Computed values

Q: What does r2SCAN meta-GGA give for LiYbAg2Sb2 [No. 164] (+3% biaxial strain in the (0001) plane) (remark: doubtful: the average over energy may be far from the value at the Fermi level itself, and can even change the other way)?
A: The near-Fermi-level density of states (DOS, window half-width ≈ 0.2 eV) is 1.022 states/eV per atom.

Q: What does DFT (PBEsol) give for Y2Mn2Ga2B [No. 12] (+0.5% biaxial strain in the (100) plane)?
A: The near-Fermi-level density of states (DOS, window half-width ≈ 0.2 eV) is 0.612 states/eV per atom, the E_strain is 0.522 meV/atom and the average in-plane stress (tensile positive) is 1.009 GPa.

Q: What does PBEsol+DMFT give for MoW2Se4Te2 [P3m1]?
A: The computed band gap is 0.6 eV.

Q: What does PET-OMat-S (machine-learned potential) give for GaSe [I4/mmm]?
A: The volume is 21 Å3/atom.
As measured, GaSe (P63/mmc) has a volume of 24.13 Å³/atom (diffraction).

Task: estimate the WC result for Ga2AlNAs2 [No. 164] (on the lattice of In2AlNAs2).
Answer: near-Fermi-level density of states (DOS, window half-width ≈ 0.2 eV) 0.419 states/eV per atom

Task: estimate the PET-OMat-S (machine-learned potential) result for Mg4Ag2Au4InGa [No. 10] (remark: without LO-TO splitting).
Answer: highest-frequency Γ mode without LO–TO splitting 249 1/cm

Q: What does HSE06 hybrid DFT give for TiPdSi [No. 186]?
A: The lowest q = 0 optical phonon frequency ν_opt (minus sign if imaginary) is 117.0 1/cm.

Q: What does DFT-LDA give for CoAu7 [I4/mmm] (on the lattice of CoPd7)?
A: The magnetic moment per atom is 0.2 μ_B/atom.

Q: What does DFT (PBEsol) give for La3AuN3 [No. 123] (+0.75% uniaxial strain along [100])?
A: The near-Fermi-level density of states (DOS, window half-width ≈ 0.2 eV) is 0.265 states/eV per atom, the E_strain is 0.481 meV/atom and the uniaxial normal stress (compression negative) is 1.159 GPa.

Q: What does MACE-MPA-0 (machine-learned potential) give for MnFeCo16 [No. 12]?
A: The K0 is 169 GPa.

Task: estimate the HSE06+D3 result for Ca2Al2Se3Te2 [P-3m1].
Answer: computed band gap 2.5 eV

Task: estimate the r2SCAN meta-GGA result for MoSbO5 [No. 15] (at 4 GPa).
Answer: computed band gap 0.0 eV

Task: estimate the PET-OMat-S (machine-learned potential) result for Ta2Cr3Ni [No. 166].
Answer: volume 14 Å3/atom

Q: What does DFT (PBE) give for Zr2Mn3Ga [No. 194]?
A: The largest local spin magnetic moment μ_spin is 0.000 μB.

Task: estimate the DFT (PBEsol) result for chalcopyrite magnesium germanium arsenide (-1.2% biaxial strain in the (100) plane).
Answer: mh* (harmonic average over directions) 0.138 m_e, E_strain 1.763 meV/atom and average in-plane stress (tensile positive) -0.937 GPa

Task: estimate the PBEsol+D3 result for Mg3Hg4Se2Te5 [No. 160] (at 4 GPa) (remark: doubtful: the gap is so narrow that the bands may be crossed or inverted).
Answer: computed min. direct gap 0.131 eV

Q: What does HSE06 hybrid DFT give for ZnMg3S4 [No. 215]?
A: The volume is 25 Å3/atom.

Q: What does HSE06 hybrid DFT give for Sr5N2SeS [No. 8]?
A: The computed band gap is 1.6 eV.

Q: What does MACE-MPA-0 (machine-learned potential) give for Li2BaSnO4 [No. 121]?
A: The volume is 15 Å3/atom.

Q: What does DFT (PBEsol) give for CrCo2Se4 [No. 12]?
A: The magnetic moment per atom is 0.3 μ_B/atom.

Q: What does DFT (PBEsol) give for AgNi2IO6 [No. 146] (remark: not the ground state; doubtful: the run may have ended in a false, metastable or unconverged electronic or spin state)?
A: The polycrystalline shear modulus in the Voigt-Reuss-Hill approximation is 32.97 GPa, the Young's modulus (Voigt–Reuss–Hill average) is 91.68 GPa, the stiffness matrix element C11 is 227.9 GPa, the stiffness matrix element C12 is 133.2 GPa, the stiffness matrix element C13 is 97.88 GPa and the stiffness matrix element C33 is 168.4 GPa.

Q: What does SevenNet-l3i5+D3(BJ) (machine-learned potential) give for MgCdGe2As4 [No. 5] (C2 order)?
A: The volume is 25 Å3/atom.

Q: What does SevenNet-0 (machine-learned potential) give for LaGaH4F2 [No. 139]?
A: The formation energy is -1.1 eV/atom.

Task: estimate the DFT (PBEsol) result for SrCrF6 [No. 225].
Answer: formation energy -3.0 eV/atom